tetragonal trirutile CrO6Ta2
functional: r2SCAN meta-GGA
volume: 11 Å³ per atom
experimental value: volume 11.64 Å³/atom (diffraction)